{"formula": "Cu6InSn", "sg": "Pmm2", "xc": "DFT (PBE)", "E_f [eV atom⁻¹]": 0.26}
{"formula": "Tl2InGaSe4", "sg": "I-42m", "case": "[001] axis strained by +4.5%, remaining dimensions unchanged", "xc": "HSE06@PBE", "calculated Eg (direct) [eV]": 1.363}
{"formula": "Ta2TiVC4", "sg": "P2/m", "xc": "DFT (PBE)", "electronic DOS in a window of about ±0.2 eV centered on the Fermi energy [states/eV per atom]": 0.398}
{"formula": "YGa2Al3N6", "sg": "P3m1", "xc": "r2SCAN meta-GGA", "average volume per atom [A^3/atom]": 11.9}
{"formula": "TaNb2CN2", "sg": "Immm", "case": "-1.5% (001) biaxial strain", "xc": "DFT (PBE)", "average volume per atom [A^3/atom]": 10.7}
{"formula": "ZrTiVSi3", "sg": "Amm2", "case": "+0.75% shear strain between [001] and [010]", "xc": "r2SCAN meta-GGA", "calculated energy band gap [eV]": 0.00}
{"formula": "Ag5AuSn2", "sg": "Amm2", "xc": "SevenNet-0 (machine-learned potential)", "average volume per atom [A^3/atom]": 19.6}
{"formula": "GaAl2B2N5", "sg": "R3m", "case": "uniaxial strain ∥ [0001]: -2.4%", "xc": "DFT (PBE)", "remark": "without LO-TO splitting", "top zone-centre optical mode [cm^-1]": 1172}
{"formula": "NbH5", "sg": "I4/m", "xc": "PBE+D3(BJ)", "electronic DOS in a window of about ±0.2 eV centered on the Fermi energy [states/eV per atom]": 0.300}
{"formula": "Hf3MoNb2N6", "sg": "P-3m1", "xc": "MACE-MPA-0 (machine-learned potential)", "average volume per atom [A^3/atom]": 11.3}
{"formula": "FeB-type TiSi", "case": "uniaxial strain ∥ [010]: +2%", "xc": "DFT-LDA", "lattice parameter a [angstrom]": 6.350, "b-axis lattice constant [angstrom]": 3.665, "length of lattice vector c [angstrom]": 4.918, "calculated density [g/cm^3]": 4.407, "avg. NN distance rNN [angstrom]": 2.462, "smallest first-neighbour distance of silicon [angstrom]": 2.398, "experiment": "TiSi (Pnma): a = 6.55, b = 3.64, c = 4.99 Å (published cell of synthetic TiSi, on the paper's own axes); unstrained TiSi (orthorhombic, Pnma): density 4.34 g/cm³ (printed as specific gravity)"}
{"formula": "K2SeBr6", "sg": "Fm-3m", "case": "+2% uniaxial strain along [110]", "xc": "DFT-LDA", "calculated density [g/cm^3]": 4.083, "avg. NN distance rNN [angstrom]": 2.772, "smallest first-neighbour distance of selenium [angstrom]": 2.543, "d_max from Se to its first coordination shell [angstrom]": 2.549, "⟨ε⊥⟩ [%]": -0.626}
{"formula": "Ba2ZrTiO6", "sg": "P4mm", "case": "-3% (110) biaxial strain", "xc": "DFT (PBEsol)", "remark": "without LO-TO splitting", "top zone-centre optical mode [cm^-1]": 805}
{"formula": "LaPdFeGe2", "sg": "F222", "case": "-1.6% (001) biaxial strain", "xc": "DFT (PBEsol)", "d_max from Ge to its first coordination shell [angstrom]": 2.613, "relative change in the (001) interplanar spacing [%]": 1.798}
{"formula": "MgHgI4", "sg": "P-4m2", "case": "-0.75% biaxial strain in the (001) plane", "xc": "optB88-vdW", "calculated Eg (direct) [eV]": 1.848}
{"formula": "Sc2Ga2AlN5", "sg": "I4mm", "xc": "MACE-MPA-0 (machine-learned potential)", "E_f [eV atom⁻¹]": -0.97}
{"formula": "MgZnSe2", "sg": "P3m1", "xc": "vdW-DF-cx", "min. optical phonon freq. at Γ (imag. as negative) [cm^-1]": 55.56}
{"formula": "Cu2AgSn", "sg": "Fm-3m", "xc": "DFT-LDA", "E_f [eV atom⁻¹]": 0.08}
{"formula": "PtWSe4", "sg": "P2/m", "case": "at 4 GPa", "xc": "optB88-vdW", "electronic DOS in a window of about ±0.2 eV centered on the Fermi energy [states/eV per atom]": 0.563}
{"formula": "PdAu", "sg": "R-3m", "case": "-0.5% biaxial strain in the (10-10) plane", "xc": "DFT (PBEsol)", "average volume per atom [A^3/atom]": 15.7}
{"formula": "ThCr2Si2-type BaCo2As2", "sg": "I4/mmm", "xc": "DFT (PBEsol)", "average volume per atom [A^3/atom]": 19.0}
{"formula": "CdCl2-type NiCl2", "xc": "r2SCAN meta-GGA", "largest local spin magnetic moment μ_spin [Bohr magnetons]": 1.562, "experiment": "ordered moment 2.11 μB (for Ni)"}
{"formula": "Tl2Na3Ag3Se4", "sg": "Cm", "case": "on the lattice of K2Na3Ag3Se4", "xc": "HSE06@PBE", "calculated Eg (direct) [eV]": 1.707}
{"formula": "K3NbO8", "sg": "I-42m", "case": "+1% (110) biaxial strain", "xc": "PET-OMAD-S (machine-learned potential)", "average volume per atom [A^3/atom]": 15.1}
{"formula": "Ca3AsSb", "sg": "Pmm2", "case": "+2% (001) biaxial strain", "xc": "RPBE", "remark": "doubtful", "electron band mass [m0]": 0.32}
{"formula": "HfSnSi2O8", "sg": "Pm", "case": "+2% (001) biaxial strain", "xc": "CHGNet 0.3.0+D3(BJ) (machine-learned potential)", "strain-induced change in total energy [meV atom⁻¹]": 6.625, "average in-plane normal stress (+ tensile, − compressive) [GPa]": 5.563}
{"formula": "HfTaC2", "sg": "Pm", "xc": "SCAN", "remark": "doubtful: it includes the strain energy of another functional's geometry", "E_f [eV atom⁻¹]": -0.91}
{"formula": "K4P3Br3", "sg": "Cm", "xc": "HSE06@PBE", "calculated energy band gap [eV]": 2.64}
{"formula": "CdZn3S2Te2", "sg": "P-4m2", "case": "-1.6% biaxial strain in the (001) plane", "xc": "CHGNet 0.3.0 (machine-learned potential)", "remark": "doubtful: it relaxed to a cell whose proportions differ from the given one's by over 8%", "average volume per atom [A^3/atom]": 25.9}
{"formula": "Si3C", "sg": "P3m1", "case": "P = 1.5 GPa", "xc": "DFT (PBEsol)", "average volume per atom [A^3/atom]": 14.3}
{"formula": "Co3Cu", "sg": "I4/mmm", "case": "+1.6% (110) biaxial strain", "xc": "AM05", "magnetization M [μB per atom]": 1.24}
{"formula": "MnBi", "sg": "P63/mmc", "xc": "LDA (VWN)", "electronic DOS in a window of about ±0.2 eV centered on the Fermi energy [states/eV per atom]": 0.552, "Fermi-surface average of vF [10⁵ m/s]": 5.205, "electron spin polarization in an energy window around EF [%]": -1.66, "largest local spin magnetic moment μ_spin [Bohr magnetons]": 3.362, "experiment": "ordered moment 3.8 μB (NiAs type, powder, for Mn, 293 K, magnetic form factor extrapolated to zero scattering vector, neutron diffraction)"}